With r2SCAN+rVV10, we obtain for AuTeI (P21/c) a n(I 5p) per atom summed over filled states of 5.4 and an occupied I 5p band centre relative to the VBM of -1.71 eV.

With r²SCAN, we obtain for tetragonal Ba<sub>2</sub>SrPd<sub>2</sub> (P4/mbm) a n(Ba 5p) per atom summed over filled states of 6.0, a centroid of the occupied Ba 5p PDOS (E<sub>F</sub> = 0) of -13.95 eV, a n(Pd 4d) per atom summed over filled states of 9.7 and a centroid of the occupied Pd 4d PDOS (E<sub>F</sub> = 0) of -2.46 eV.

With r²SCAN, we obtain for orthorhombic Co<sub>5</sub>Rh (Cmmm) an ε″ (interband, 0.5 eV) of 68, an ε″ (interband, 0.75 eV) of 39, an ε″ (interband, 1 eV) of 31, an ε″ (interband, 1.25 eV) of 30, an ε″ (interband, 1.5 eV) of 28 and an ε″ (interband, 2 eV) of 26.

Calculations on Nb2O5 (P1) with r²SCAN yield a G-modulus of 65.9 GPa, an elastic modulus (E) of 174 GPa, a Poisson's ratio ν of 0.32, a crystal density of 4.46 g/cc, a B of 157 GPa and a universal anisotropy index (5G_V/G<sub>R</sub> + K<sub>V</sub>/K<sub>R</sub> − 6) of 1.0. Measurements on Nb2O5 (P2/m) find a shear modulus of 58.5 GPa (polycrystal, 295 K, sonic resonance) and a Poisson's ratio of 0.32 (polycrystal, 295 K, sonic resonance). Measurements on Nb2O5 (phase not stated) find a Young's modulus of 150 GPa (ceramic, 293 K, hot pressed, approximate) and a density of 4.568 g/cm³ (single crystal, specific gravity, crystals from hydrosulphate fusion).

Calculations on tetragonal Li<sub>2</sub>NpPuN<sub>4</sub> (I-4m2) with r²SCAN yield an electron eff. mass (ab plane) of 7.6 m0 and an electron effective mass along c of 0.79 m0.

Calculations on monoclinic C<sub>10</sub>H<sub>18</sub>FNO<sub>3</sub> (P2<sub>1</sub>) with r2SCAN+rVV10 shifted to the HSE06 gap yield a RI (long-wavelength limit) of 1.56, an optical permittivity ε<sub>opt</sub> of 2.44, a real refractive index (589 nm) of 1.57, an optical birefringence (λ → ∞) of 0.069, a refractive-index anisotropy at 589 nm of 0.075 and an Abbe number of 65.

Calculations on CuPdPtSe4 (Imma) with r²SCAN yield an avg. Bader charge (Cu) of 0.44 e, an avg. Bader charge (Pd) of 0.32 e, an avg. Bader charge (Pt) of 0.21 e and an avg. Bader charge (Se) of -0.24 e.

With r²SCAN, we obtain for orthorhombic CuP<sub>4</sub>N<sub>7</sub> (Pmn2<sub>1</sub>) an elastic tensor component C<sub>44</sub> of 74.6 GPa, an elastic tensor component C<sub>55</sub> of 64.7 GPa and an elastic tensor component C<sub>66</sub> of 102 GPa.

With r²SCAN, we obtain for Mg3MoH6 (R-3) a main component V<sub>zz</sub> of the EFG tensor at Mg of -1.36 ×10²¹ V/m², an electric field gradient asymmetry η at the magnesium nucleus of 0.64, a Mg quadrupolar coupling magnitude of 6.55 MHz and a highest pure quadrupole resonance frequency of magnesium of 1.84 MHz.

Calculations on Y3ScIn2 (Cmmm) with r²SCAN yield an In quadrupolar coupling magnitude of 83.6 MHz and a highest pure quadrupole resonance frequency of indium of 13.2 MHz.

Calculations on tetragonal SrMg<sub>2</sub>Si<sub>2</sub> (I4/mmm) with r²SCAN yield a bulk elastic modulus of 56 GPa.

With r2SCAN+U+rVV10, we obtain for rhombohedral Rb<sub>2</sub>MoCl<sub>6</sub> (R-3m) an electron effective mass m* of 6.10 m0.

With r2SCAN+SOC, we obtain for hexagonal Cu<sub>7</sub>P<sub>12</sub>S<sub>9</sub>Cl<sub>7</sub> (P6<sub>3</sub>mc) a valence-band spin splitting Δ<sub>v</sub> of 0.00 meV and a magnitude of the conduction-band spin splitting of 0.00 meV.

With r2SCAN+U+rVV10, we obtain for Cs2WOCl5 (I4mm) a maximum sphere-projected spin moment of 0.33 Bohr magnetons.

With r2SCAN+U, we obtain for olivine LiFeAsO4 (Pnma) an elastic tensor component C<sub>44</sub> of 35.6 GPa, an elastic tensor component C<sub>55</sub> of 45.5 GPa and an elastic tensor component C<sub>66</sub> of 35.3 GPa.

Calculations on tetragonal La<sub>4</sub>SbTe<sub>7</sub> (P-4m2) with r2SCAN+rVV10 yield a bulk elastic modulus of 60 GPa.

Calculations on Ba3Sn2Sb4 (C2/c) with r2SCAN+rVV10 shifted to the HSE06 gap yield a principal refractive index at 589 nm (52° from a) of 3.20, a n (λ = 589 nm, E at 20° to c) of 3.82 and a n (E ∥ b, λ = 589 nm) of 4.09.

Calculations on orthorhombic Ti<sub>2</sub>MnRh<sub>3</sub> (Cmmm) with r²SCAN yield a bulk elastic modulus of 196 GPa.

Calculations on CrAu5 (Amm2) with r²SCAN yield an average QTAIM atomic volume of Cr of 11.8 Å³ and an average QTAIM atomic volume of Au of 18.3 Å³.

With r²SCAN, we obtain for cubic Cu<sub>4</sub>ZnSn (F-43m) a R at λ = 450 nm of 66 %, a R at λ = 550 nm of 67 %, a R at λ = 633 nm of 75 % and a R at λ = 650 nm of 76 %.

With r²SCAN, we obtain for Ag4AuZn (Amm2) an enthalpy of formation of 0.0 eV atom⁻¹.

With r2SCAN+rVV10, we obtain for Rb2PaBr4Cl2 (C2/m) a Pa magnetic moment of 0.92 Bohr magnetons.

With r2SCAN+rVV10, we obtain for monoclinic BaRhSb (P2<sub>1</sub>/c) a n(Ba 5p) per atom summed over filled states of 6.0, a centroid of the occupied Ba 5p PDOS (E<sub>F</sub> = 0) of -13.73 eV, a n(Rh 4d) per atom summed over filled states of 8.7, a centroid of the occupied Rh 4d PDOS (E<sub>F</sub> = 0) of -2.17 eV, a n(Sb 5s) per atom summed over filled states of 1.7 and a centroid of the occupied Sb 5s PDOS (E<sub>F</sub> = 0) of -9.63 eV.

With r²SCAN, we obtain for rhombohedral Y<sub>3</sub>Rh<sub>2</sub> (R-3) a nearest-neighbour bond length d(Y–Rh) of 2.81 Å.

Calculations on hexagonal GST-147 (P-3m1) with r2SCAN+rVV10 yield a n(Te 5s) per atom summed over filled states of 1.9, an occupied Te 5s band centre relative to the VBM of -11.46 eV, a n(Te 5p) per atom summed over filled states of 4.2 and an occupied Te 5p band centre relative to the VBM of -2.98 eV.

With r²SCAN, we obtain for La3Ag2Ga9 (Immm) an ε″ (interband, 0.5 eV) of 84, an ε″ (interband, 0.75 eV) of 52, an ε″ (interband, 1 eV) of 39, an ε″ (interband, 1.25 eV) of 31, an ε″ (interband, 1.5 eV) of 32 and an ε″ (interband, 2 eV) of 28.

With r²SCAN, we obtain for tetragonal Mg<sub>3</sub>Pd<sub>2</sub>In (P4/mmm) an enthalpy of formation of -0.5 eV atom⁻¹.

With r²SCAN, we obtain for rhombohedral MgIn<sub>2</sub>N<sub>2</sub> (R-3m) an electron eff. mass (ab plane) of 0.14 m0 and an electron effective mass along c of 0.061 m0.

Calculations on MgZn2-type Li<sub>2</sub>Ca with r²SCAN yield a density of states at the Fermi energy of 0.65 per eV per atom.

Calculations on orthorhombic Y<sub>3</sub>AuS (Pnma) with r2SCAN+rVV10 yield a nearest-neighbour bond length d(Y–S) of 2.72 Å and a nearest-neighbour bond length d(Y–Au) of 2.92 Å.

With r²SCAN, we obtain for TlHSeO3 (P-1) a main component V<sub>zz</sub> of the EFG tensor at Se of -38.1 ×10²¹ V/m² and an electric field gradient asymmetry η at the selenium nucleus of 0.45.

With r²SCAN, we obtain for rhombohedral YCuAu<sub>4</sub>Zn<sub>2</sub> (R-3m) a product of resistivity and electron mean free path along the least favourable axis of 20.9 ×10⁻¹⁶ Ω m².